Dy2OS2 (Pnma): theory against experiment

Volume. In the lab it is 19.77 Å³/atom (diffraction). Calculations give 19.83 Å³/atom with DFT-r2SCAN.